Calculated properties

Y2Se5 (space group Cmcm) by r²SCAN+rVV10 -> bulk modulus B 62 GPa
alpha-Eu₂GeS₄ by HSE06 -> theoretical band-gap energy 2.00 eV
Cd₃STe₂ (space group #36), temperature: 300 by r²SCAN+rVV10 -> max. principal κL (300 K, BTE, r2SCAN) 3.08 W/(m K), direction-averaged phonon thermal conductivity of the isotopically pure crystal at room temperature from the Boltzmann transport equation with r2SCAN 2.94 W/(m K), four-phonon scattering rate of heat-carrying phonons normalized to their total rate at room temperature (Boltzmann equation, r2SCAN functional) 27.6 %, mean free path above which phonons carry half of the heat at room temperature (Boltzmann transport, r²SCAN) 139.3 nm, r2SCAN-BTE κl ∥ a at room temperature 2.85 W/(m K), lattice thermal conductivity along the b axis at room temperature (BTE, r2SCAN) 2.81 W/(m K)
Cu₂MgS₃SeSi (space group #8) by Boltzmann equation in r²SCAN -> proportion of κL due to wave-like phonon tunnelling at room temperature (Boltzmann equation, r2SCAN) 2.54 %, κL,max/κL,min (r2SCAN, 300 K) 1.18, smallest principal value of the lattice thermal conductivity tensor at room temperature calculated with the r²SCAN functional 4.77 W/(m K), r2SCAN average phonon linewidth-to-frequency ratio at room temperature 2.7 %, Tr(κL)/3 at room temperature from DFT (r2SCAN) and the Boltzmann transport equation 5.34 W/(m K)
Y2B4C (space group Immm), (103) surface by r²SCAN -> γ_surf 1.92 J m⁻²
YPO₄ (yttrium phosphate) (space group #14) by HSE06 -> theoretical smallest direct gap 7.68 eV; vs measured: YPO4 (I41/amd): optical gap = 8.55 eV (powder, 7 K, exciton peak in VUV luminescence excitation spectrum)
ordered Mg₀.₈Hg₀.₂S (space group #160) by Pollmann-Büttner model on r²SCAN+rVV10, with the ions' screening -> direct exciton binding energy including phonon screening 0.0673 eV, phonon-screened direct exciton radius 13.9 Å
stannite Cu₂HgSnTe₄ by r²SCAN -> mean atomic volume 30.2 Å3/atom